Calculated properties

Compound	Space group	Case	observed	Theory	Remark	Result
L12 LuPd3	-	-	-	GGA-PBEsol	-	resistivity at 300 K 10 μΩ cm
ordered AlP0.75As0.25	R3m	-	-	GGA-PBEsol	-	lowest optical phonon at the zone centre (negative if imaginary) 67.28 cm⁻¹; mean lattice thermal conductivity at 300 K 44.22 W/(m K); lattice thermal conductivity across the c axis at 300 K 52.81 W/(m K); mean lattice thermal conductivity at 300 K with a single isotope of each element 44.22 W/(m K)
GeSi3	P-4m2	-	-	GGA-PBEsol	-	elastic Debye temperature 520.5 K
YScN2	P3m1	-	-	GGA-PBEsol	-	formation energy -1.8 eV per atom
CaO	-	at 8 GPa	CaO (Fm-3m) at ambient pressure: band gap 6.9 eV (direct, optical)	PBE0@PBE	-	computed band gap 6.3 eV
L12 Ag3Mg	-	-	-	GGA-PBE	-	density of states within about 0.2 eV of the Fermi level 0.284 states/eV per atom; mean Fermi velocity 12.06 10⁵ m/s
Ti2C	R-3m	-	-	GGA-PBE	-	density of states within about 0.2 eV of the Fermi level 0.640 states/eV per atom; mean Fermi velocity 2.869 10⁵ m/s; Drude plasma energy (mean over directions) 3.668 eV; Drude plasma energy (in the basal plane) 3.980 eV; Drude plasma energy (along c) 2.947 eV; resistivity times mean free path, ρλ (mean over directions) 12.42 10⁻¹⁶ Ω m²
half-Heusler LiAlSi	-	-	-	r²SCAN	-	computed smallest direct gap 1.960 eV
Al	-	-	volume 16.60 Å³/atom (diffraction)	GGA-PBE	-	volume 16 Å³ per atom
ordered In0.5Al0.5Sb	P-4m2	-	-	LAK	-	computed band gap 0.8 eV
ScAg2In	Fm-3m	-	-	GGA-PBEsol	-	elastic constant C44 66.98 GPa; Poisson's ratio (Hill average) 0.363
CuAg2Sn	Fm-3m	on the lattice of LiAg2Sn	-	LAK	-	computed band gap 0.0 eV
wurtzite BN	-	at 10 GPa	BN (hexagonal, P63/mmc) at ambient pressure: band gap 6.0 eV (direct)	HSE06@PBE	-	computed band gap 6.5 eV
Ge	-	+0.75% biaxial strain in the (001) plane	unstrained Ge (Fd-3m): volume 22.64 Å³/atom (298 K, diffraction)	MACE-MPA-0 (machine-learned potential)	-	volume 24 Å³ per atom
ZrSiSe	P4/nmm	-	-	PET-OMAD-S (machine-learned potential)	without LO-TO splitting	highest zone-center phonon frequency 318 cm⁻¹
body-centered cubic Ta	-	-0.5% biaxial strain in the (001) plane	unstrained Ta (Im-3m): resistivity 13.4 μΩ cm (293 K), resistivity 12.5 μΩ cm, electron–phonon coupling constant 0.65 (by McMillan's formula, from Tc and Debye temperature, mu* = 0.13)	GGA-PBEsol	-	resistivity from phonons at 300 K (in the basal plane) 12.19 μΩ cm; resistivity from phonons at 300 K (along c) 12.47 μΩ cm; electron-phonon coupling constant λ 0.934; electrons' mean free path at 300 K 3.739 nm